DFT results

MACE-MPA-0+D3(BJ) (machine-learned potential) gives BaSrTi2O6 [Cm] (+1% biaxial strain in the (001) plane) a cell volume per atom of 12.7 Å^3/atom.
MACE-MPA-0 (machine-learned potential) gives ordered Ge0.25Si0.75 [Cm] (+1% uniaxial strain along [001]) a cell volume per atom of 22.6 Å^3/atom.
PBE predicts that Ti2Sn [P63/mmc] (at 10 GPa) has a cell volume per atom of 17.3 Å^3/atom. Measurements on Ti2Sn (P63/mmc) at ambient pressure find a volume of 17.81 Å³/atom (diffraction).
PET-OMat-S (machine-learned potential) gives As2Sb2SeSTe4 [Imm2] a cell volume per atom of 27.8 Å^3/atom.
rev-vdW-DF2 gives BaSnO2 [P4/nmm] a cell volume per atom of 19.8 Å^3/atom.
rev-vdW-DF2 gives ordered In0.5Ga0.5Se0.5Te0.5 [Cm] a cell volume per atom of 27.8 Å^3/atom.
PET-MAD-S 1.6 (machine-learned potential) predicts that WRu2 [Fd-3m] has a cell volume per atom of 14.7 Å^3/atom.
PBE predicts that α-MoSi2 (at 12 GPa) has a cell volume per atom of 12.9 Å^3/atom. Measurements on MoSi2 (I4/mmm) at ambient pressure find a volume of 13.42 Å³/atom (diffraction).
r2SCAN+D3(BJ) gives LiCuCl2 [R-3m] (at 6 GPa) a cell volume per atom of 14.7 Å^3/atom.
PET-MAD-S 1.6 (machine-learned potential) predicts that BaAg2TiSe4 [I222] (+1% biaxial strain in the (001) plane) has a cell volume per atom of 27.5 Å^3/atom.
PBEsol gives LaYAl2O6 [I-42m] a cell volume per atom of 10.4 Å^3/atom.
PBEsol gives LaCuSTe [P21/c] (-0.75% biaxial strain in the (010) plane) a cell volume per atom of 22.4 Å^3/atom. In the lab, unstrained LaCuSTe (P21/c) shows a volume of 23.46 Å³/atom (153 K, diffraction).